Simulation summary

compound; space group; theory; volume [Å³/atom]; experimental value
Mg2CuLiRb2Te3Se; P1; r2SCAN+rVV10; 29.1; -
Al2B3O8H; Pnma; r2SCAN; 12.5; volume 12.45 Å³/atom (293 K, diffraction)
In3Zr4K; P-4m2; r2SCAN+rVV10; 28.5; -
Cu2SrO2; I41/amd; r2SCAN+rVV10; 14.3; -